Computed values

formula; symmetry; theory; remark; result; experiment
monoclinic ordered PbSe0.125Te0.875; C2/m, no. 12; GGA-PBE; doubtful; hole effective mass (harmonic mean over directions) 0.131 m₀; -
Cu4O2SeS; P2; GGA-PBEsol; -; "unit-cell edge length a 4.461 Å; unit-cell parameter b 4.450 Å; length of lattice vector c 5.710 Å; mass density 5.821 g/cc; nearest-neighbor distance averaged over all atoms 2.038 Å; ∠(a, c) of the conventional cell 91.36 deg"; -
rhombohedral AgCd3VO6; R-3c, no. 167; PBE+U; -; atomic volume 13 A^3/atom; -
tetragonal Co; I4/mmm, no. 139; r²SCAN; doubtful: it relaxed to a cell whose proportions differ from the given one's by over 8%; atomic volume 11 A^3/atom; Co (Fm-3m): volume 11.13 Å³/atom (291 K, diffraction)